First-principles data

Formula	Symmetry	Case	experiment	Functional	Remark	Calculated direct gap E_g,dir [eV]
Rh2S3	R-3c	pressurized to 1.5 GPa	Rh2S3 (Pbcn) at ambient pressure: band gap 0.8 eV (300 K, thermal activation)	PW91	-	0.644
olivine-type BeAl2O4	-	+2.25% shear, axes [001] and [100]	unstrained BeAl2O4 (Pnma): band gap 9.0 eV (approximate value)	PBE	-	6.106
AlCl3	-	sheet, -2% biaxial strain in its plane	-	GLLB-SC	-	9.111
Sr2SnTiO6	P4/mmm	-	-	HSEsol	-	3.728
GeTiO4	Cmmm	same cell size and shape as GeSiO4	-	HSE03	-	2.874
W2S3Se	-	sheet	-	rSCAN	-	1.841
CaMgPI	R3m	-	-	PBE0@PBE	-	3.991
Ti2Sn3O10	Cmmm	+3% shear, axes [001] and [010]	-	HSE06+D3(BJ)	-	3.311
KLaHf2O6	Pmm2	-	-	HSE06	-	5.369
HfZr3O8	Pmm2	+2% biaxial strain in the (010) plane	-	HSE06@PBE	-	6.179
ordered Sn0.25Ge0.75S0.5Se0.5	Imm2	-	-	rev-vdW-DF2	-	0.470
Zn2PBr	R3m	same cell size and shape as Zn2AsBr	-	PBE+D3(BJ)	doubtful: the gap is so narrow that the bands may be crossed or inverted	0.048